DFT results

[PBE+D3] Janus SnSSe (P3m1), sheet, 4 layers (remark: doubtful): E_vac − E_CBM = 6.00 eV
[PBEsol] Sc4AlN5 (I4/mmm), (110) surface, 4.4 Å film: E_vac − E_CBM = 2.79 eV
[PBEsol] tetragonal strontium lanthanum gallate (SrLaGaO₄) (I4mm), (100) surface, 5.8 Å thin film: E_vac − E_CBM = 2.08 eV
[HSE06@PBE] cubic strontium chloride, (111) surface, 12.0 Å thin film: E_vac − E_CBM = 1.63 eV
[PBEsol+D3(BJ)] trigonal Ga₅AlN₆ (P31m), (101̄0) surface, 9.5 Å thin film: E_vac − E_CBM = 3.75 eV
[PBEsol] Gd2O3, (0001) film, about 12 Å thick, with Se for the outermost O: E_vac − E_CBM = 5.52 eV
[MS2] cubic magnesium oxide (MgO) (F4̄3m), (110) surface, 21.2 Å thin film: E_vac − E_CBM = 2.37 eV; vs measured: MgO (Fm-3m): electron affinity = 1 eV
[PBEsol] In₃GaSe₃S, two-dimensional structure (remark: doubtful): E_vac − E_CBM = 4.49 eV
[HSEsol] Li3Cl2I (I4/mmm), (100) surface, 11.6 Å film: E_vac − E_CBM = 1.67 eV
[LDA] zirconium disulfide (ZrS₂), neutral Zr vacancy defect (Vac_Zr) in a sheet, simulation box of 36 atoms: E_vac − E_CBM = 5.49 eV
[LDA] orthorhombic germanium monosulfide (Pnma), two-dimensional structure, 1L nanosheet: E_vac − E_CBM = 3.64 eV; vs measured: GeS (Pnma): electron affinity = 4.11 eV (photoemission ionisation energy minus band gap)
[SCAN] Hf2ZrS6 (C2/m), sheet, 2 layers: E_vac − E_CBM = 5.29 eV
[PBE0@PBE] monoclinic WMoSeTe₃ (Pm), two-dimensional structure, 3 ML (remark: doubtful): E_vac − E_CBM = 3.69 eV
[PBE+D3(BJ)] rhombohedral RbKH₂ (R3̄m), (112̄0) surface, 8.3 Å thin film: E_vac − E_CBM = 0.95 eV
[rev-vdW-DF2] α-tin monoselenide (Pnma), two-dimensional structure, 1L nanosheet (remark: doubtful: the k-points may have missed a band edge, or a crossing of bands): E_vac − E_CBM = 3.51 eV; vs measured: SnSe (orthorhombic (GeS-type, Pnma)): electron affinity = 4.03 eV ((100) face, photoemission plus optical absorption)
[PBEsol] orthorhombic CuBiS₂ (Pnma), (010) surface, 9.7 Å thin film: E_vac − E_CBM = 4.30 eV
[PBEsol+D3] β-silicon nitride, (0001) surface, 4.4 Å thin film: E_vac − E_CBM = 4.66 eV; vs measured: Si3N4 (amorphous): electron affinity = 2 eV
[r2SCAN+D3(BJ)] orthorhombic Sn₃ZnO₄ (Pmm2), two-dimensional structure, 2 ML (remark: doubtful): E_vac − E_CBM = 3.61 eV
[PBE] cubic KBH4 (F-43m), (110) surface, 4.7 Å film: E_vac − E_CBM = 1.30 eV
[PBE] InGa4P3As2 (R3m), (11-20) surface, 4.0 Å film: E_vac − E_CBM = 3.54 eV
[PBE0@PBE] sphalerite (zinc sulphide), (110) surface, 13.3 Å thin film: E_vac − E_CBM = 2.95 eV; vs measured: electron affinity = 3.8 eV ((110) face, photoemission ionisation energy minus band gap)
[PBEsol] Bi4SeTe5, neutral Te vacancy (site 1 of 3) in a sheet, 20-atom cell (remark: doubtful): E_vac − E_CBM = 4.37 eV
[PBE] tetragonal BiSi₂NbO₈ (I4̄m2), (100) surface, 6.9 Å thin film: E_vac − E_CBM = 4.50 eV
[PBEsol] ScGaO3 (Pnma), (001) surface, 10.0 Å film: E_vac − E_CBM = 3.57 eV
[WC] monoclinic hafnium titanate (HfTiO₄) (C2/m), (100) surface, 5.0 Å thin film: E_vac − E_CBM = 3.38 eV
[HSE06@PBE] monoclinic Sn₃SSe₅ (Cm), two-dimensional structure, 1L nanosheet (remark: doubtful): E_vac − E_CBM = 4.96 eV
[PBE] scandium chloride (ScCl₃), two-dimensional structure: E_vac − E_CBM = 4.28 eV
[PBE] tetragonal LaTi₂TaO₈ (I4̄m2), (100) surface, 3.5 Å thin film: E_vac − E_CBM = 4.06 eV
[PBEsol] W₂MoS₃Se₃, two-dimensional structure (remark: doubtful): E_vac − E_CBM = 3.62 eV
[r2SCAN+D4] monoclinic aluminum monoselenide (AlSe) (C2/m), two-dimensional structure, 1L nanosheet: E_vac − E_CBM = 3.37 eV
[HSE06@PBE] RbInS2 (I-42d), (110) surface, 5.2 Å film: E_vac − E_CBM = 1.92 eV
[r2SCAN] trigonal Pb₂SSe (P3m1), (112̄0) surface, 5.0 Å thin film: E_vac − E_CBM = 2.65 eV